We ran PET-OMAD-S+D3(BJ) (machine-learned potential) on ZrSSe [P3m1, no. 156] and found that its elastic constant C44 is 21.91 GPa. We ran MACE-MPA-0 (machine-learned potential) on magnesium silicon nitride (MgSiN₂) [R3m, no. 160] and found that its elastic constant C44 is 37.80 GPa, its Poisson's ratio (Voigt–Reuss–Hill average) is 0.309, its polycrystalline longitudinal elastic wave velocity v_l is 8.612 km/s, its shear sound speed (polycrystalline) is 4.527 km/s and its Debye temperature Θ_D from the average sound velocity is 676.1 K. In the lab, MgSiN2 (Pna21) shows a Poisson's ratio of 0.246 (powder), a longitudinal speed of sound of 10.33 km/s (polycrystal), a transverse speed of sound of 5.99 km/s (polycrystal) and a Debye temperature of 900 K (polycrystal, from elastic constants). We ran MACE-MPA-0 (machine-learned potential) on Fe₃SnGe [R3m, no. 160] and found that its elastic constant C44 is 37.53 GPa. When Al₃PAs₂ [P3m1, no. 156] is calculated with PET-MAD-S 1.6 (machine-learned potential), the elastic constant C44 is 36.91 GPa, the Poisson's ratio (Voigt–Reuss–Hill average) is 0.254, the Vickers hardness (empirical model) is 6.348 GPa, the polycrystalline longitudinal elastic wave velocity v_l is 6.236 km/s, the shear sound speed (polycrystalline) is 3.581 km/s and the Debye temperature Θ_D from the average sound velocity is 422.0 K. We ran PET-OMat-S (machine-learned potential) on InAlPSb [R3m, no. 160] (same cell size and shape as InGaPSb) and found that its elastic constant C44 is 25.20 GPa, its Poisson's ratio (Voigt–Reuss–Hill average) is 0.268, its polycrystalline longitudinal elastic wave velocity v_l is 4.607 km/s, its shear sound speed (polycrystalline) is 2.594 km/s and its Debye temperature Θ_D from the average sound velocity is 282.4 K. When BaFe₂ZrO₆ [P4/mmm, no. 123] is calculated with PET-OMat-S (machine-learned potential), the elastic constant C44 is 31.25 GPa, the Poisson's ratio (Voigt–Reuss–Hill average) is 0.335, the polycrystalline longitudinal elastic wave velocity v_l is 6.053 km/s, the shear sound speed (polycrystalline) is 3.015 km/s and the Debye temperature Θ_D from the average sound velocity is 438.9 K. We ran PET-MAD-S 1.6 (machine-learned potential) on Ag₂CdSiSe₄ [I-4, no. 82] and found that its elastic constant C44 is 15.69 GPa, its Poisson's ratio (Voigt–Reuss–Hill average) is 0.389, its polycrystalline longitudinal elastic wave velocity v_l is 3.517 km/s, its shear sound speed (polycrystalline) is 1.502 km/s and its Debye temperature Θ_D from the average sound velocity is 171.2 K. We ran SevenNet-l3i5 (machine-learned potential) on InB₄As₅ [R3m, no. 160] (remark: doubtful: it relaxed to a cell whose proportions differ from the given one's by over 8%) and found that its elastic constant C44 is 27.25 GPa, its Poisson's ratio (Voigt–Reuss–Hill average) is 0.318, its polycrystalline longitudinal elastic wave velocity v_l is 4.928 km/s, its shear sound speed (polycrystalline) is 2.548 km/s and its Debye temperature Θ_D from the average sound velocity is 337.5 K. When Pd2Ni2GeSi [P-6m2] is calculated with MACE-MPA-0 (machine-learned potential), the elastic constant C44 is 45.74 GPa. When Ge₃S₂Se [P-3m1, no. 164] is calculated with MACE-MPA-0 (machine-learned potential), the elastic constant C44 is 50.75 GPa, the Poisson's ratio (Voigt–Reuss–Hill average) is 0.291, the polycrystalline longitudinal elastic wave velocity v_l is 4.809 km/s, the shear sound speed (polycrystalline) is 2.610 km/s and the Debye temperature Θ_D from the average sound velocity is 313.9 K. We ran MACE-MPA-0 (machine-learned potential) on TaNb₅N₆ [P-6m2, no. 187] and found that its elastic constant C44 is 173.6 GPa. We ran PET-MAD-S 1.6 (machine-learned potential) on Ag₂AlInTe₄ [I-4, no. 82] and found that its elastic constant C44 is 19.73 GPa, its Poisson's ratio (Voigt–Reuss–Hill average) is 0.353, its polycrystalline longitudinal elastic wave velocity v_l is 3.325 km/s, its shear sound speed (polycrystalline) is 1.585 km/s and its Debye temperature Θ_D from the average sound velocity is 166.6 K. We ran MACE-MPA-0 (machine-learned potential) on BaCo₂SbAsO₈ [R3, no. 146] and found that its elastic constant C44 is 23.89 GPa, its Poisson's ratio (Voigt–Reuss–Hill average) is 0.291, its polycrystalline longitudinal elastic wave velocity v_l is 4.318 km/s, its shear sound speed (polycrystalline) is 2.345 km/s and its Debye temperature Θ_D from the average sound velocity is 316.6 K. When RbCdSb [P4/nmm, no. 129] (same cell size and shape as KCdSb) is calculated with PET-OMAD-S (machine-learned potential), the elastic constant C44 is 7.68 GPa, the Poisson's ratio (Voigt–Reuss–Hill average) is 0.324, the polycrystalline longitudinal elastic wave velocity v_l is 2.884 km/s, the shear sound speed (polycrystalline) is 1.470 km/s and the Debye temperature Θ_D from the average sound velocity is 156.1 K. We ran MACE-MPA-0 (machine-learned potential) on In₄GaAl₂As₇ [R3m, no. 160] and found that its elastic constant C44 is 20.26 GPa. When Al2NP [P3m1] is calculated with GGA-PBE (remark: doubtful), the elastic constant C44 is 52.16 GPa, the Poisson's ratio (Voigt–Reuss–Hill average) is 0.280, the Vickers hardness (empirical model) is 8.648 GPa, the polycrystalline longitudinal elastic wave velocity v_l is 8.347 km/s, the shear sound speed (polycrystalline) is 4.614 km/s and the Debye temperature Θ_D from the average sound velocity is 617.0 K. We ran SevenNet-0 (machine-learned potential) on TiTaWCo₉ [P4mm, no. 99] and found that its elastic constant C44 is 92.56 GPa, its Poisson's ratio (Voigt–Reuss–Hill average) is 0.366, its polycrystalline longitudinal elastic wave velocity v_l is 5.139 km/s, its shear sound speed (polycrystalline) is 2.363 km/s and its Debye temperature Θ_D from the average sound velocity is 348.4 K. When sulfur (S) [P3₁21, no. 152] is calculated with PET-OMat-S (machine-learned potential), the elastic constant C44 is 0.78 GPa and the Poisson's ratio (Voigt–Reuss–Hill average) is 0.224. When S (amorphous, glassy) is measured, the Poisson's ratio is 0.379 (273 K). When sodium bromide (NaBr) [Fm-3m, no. 225] (same cell size and shape as AgBr) is calculated with r²SCAN, the elastic constant C44 is 11.44 GPa, the Poisson's ratio (Voigt–Reuss–Hill average) is 0.279, the polycrystalline longitudinal elastic wave velocity v_l is 3.961 km/s, the shear sound speed (polycrystalline) is 2.192 km/s and the Debye temperature Θ_D from the average sound velocity is 250.9 K. Experiment gives unstrained NaBr (Fm-3m) a Poisson's ratio of 0.25 (polycrystal, 298 K). Experiment gives unstrained NaBr (NaCl structure, Fm-3m) a longitudinal speed of sound of 3.33 km/s (polycrystal, derived from elastic constants and density, VRH average) and a Debye temperature of 224 K (from elastic constants, near 0 K). Experiment gives unstrained NaBr (cubic, Fm-3m) a C44 of 9.98 GPa (single crystal, 300 K). Experiment gives unstrained NaBr (rock salt, Fm-3m) a transverse speed of sound of 1.928 km/s (298 K, Hill average of single-crystal elastic constants, ultrasonic pulse). When Na₂Al₂SiPb [P4mm, no. 99] is calculated with PET-OMat-S (machine-learned potential), the elastic constant C44 is 15.58 GPa. When MnFe₂Co [P3m1, no. 156] is calculated with SevenNet-0 (machine-learned potential), the elastic constant C44 is 75.97 GPa, the Poisson's ratio (Voigt–Reuss–Hill average) is 0.281, the polycrystalline longitudinal elastic wave velocity v_l is 5.691 km/s, the shear sound speed (polycrystalline) is 3.140 km/s and the Debye temperature Θ_D from the average sound velocity is 472.3 K. We ran GGA-PBEsol on rock-salt TiC [Fm-3m] and found that its elastic constant C44 is 175.1 GPa, its Poisson's ratio (Voigt–Reuss–Hill average) is 0.212, its polycrystalline longitudinal elastic wave velocity v_l is 10.20 km/s, its shear sound speed (polycrystalline) is 6.167 km/s and its Debye temperature Θ_D from the average sound velocity is 945.5 K. In experiments on it, the C44 is 175 GPa (NaCl structure), the Poisson's ratio is 0.199 (cubic, 293 K, polycrystal average from single-crystal data), the longitudinal speed of sound is 10.09 km/s (ceramic, 96% dense, pulse-echo ultrasonic), the transverse speed of sound is 6.1 km/s (ceramic, 96% dense, pulse-echo ultrasonic) and the Debye temperature is 841 K. When NiCuAl [I4mm, no. 107] is calculated with PET-OMat-S (machine-learned potential), the elastic constant C44 is 103.4 GPa and the Poisson's ratio (Voigt–Reuss–Hill average) is 0.377. We ran GGA-PBE on SnSi₅ [P3m1, no. 156] and found that its elastic constant C44 is 46.33 GPa, its Poisson's ratio (Voigt–Reuss–Hill average) is 0.216, its Vickers hardness (empirical model) is 7.857 GPa, its polycrystalline longitudinal elastic wave velocity v_l is 6.755 km/s, its shear sound speed (polycrystalline) is 4.066 km/s and its Debye temperature Θ_D from the average sound velocity is 472.2 K. We ran GFN1-xTB (tight binding) on ordered Ge₀.₂₅Si₀.₇₅ [P-4m2, no. 115] and found that its elastic constant C44 is 51.77 GPa, its Poisson's ratio (Voigt–Reuss–Hill average) is 0.277, its Vickers hardness (empirical model) is 6.422 GPa, its polycrystalline longitudinal elastic wave velocity v_l is 6.904 km/s, its shear sound speed (polycrystalline) is 3.837 km/s and its Debye temperature Θ_D from the average sound velocity is 450.4 K. We ran SevenNet-l3i5 (machine-learned potential) on Pb₃ZrTi₂O₉ [P-3m1, no. 164] and found that its elastic constant C44 is 64.30 GPa, its Poisson's ratio (Voigt–Reuss–Hill average) is 0.245, its polycrystalline longitudinal elastic wave velocity v_l is 5.104 km/s, its shear sound speed (polycrystalline) is 2.968 km/s and its Debye temperature Θ_D from the average sound velocity is 411.7 K. When BeCd3S2Se2 [P3m1] is calculated with PET-OMAD-S (machine-learned potential), the elastic constant C44 is 16.15 GPa, the Poisson's ratio (Voigt–Reuss–Hill average) is 0.361, the polycrystalline longitudinal elastic wave velocity v_l is 4.080 km/s, the shear sound speed (polycrystalline) is 1.901 km/s and the Debye temperature Θ_D from the average sound velocity is 222.3 K. When Al₄NP₂As [R3m, no. 160] is calculated with GFN1-xTB (tight binding), the elastic constant C44 is 26.00 GPa. We ran PET-OMAD-S (machine-learned potential) on Ca4P2O [I4/mmm] and found that its elastic constant C44 is 41.11 GPa, its Poisson's ratio (Voigt–Reuss–Hill average) is 0.211, its polycrystalline longitudinal elastic wave velocity v_l is 6.824 km/s, its shear sound speed (polycrystalline) is 4.132 km/s and its Debye temperature Θ_D from the average sound velocity is 492.2 K. When TaRuCN [P4/mmm, no. 123] is calculated with PET-MAD-S 1.6 (machine-learned potential), the elastic constant C44 is 25.59 GPa and the Poisson's ratio (Voigt–Reuss–Hill average) is 0.396. When Li₃Ag [Fm-3m, no. 225] is calculated with GGA-PBEsol, the elastic constant C44 is 21.65 GPa and the Poisson's ratio (Voigt–Reuss–Hill average) is 0.368. We ran SevenNet-0 (machine-learned potential) on Ti₃Ir₃GeSi₂ [P-6, no. 174] and found that its elastic constant C44 is 36.82 GPa.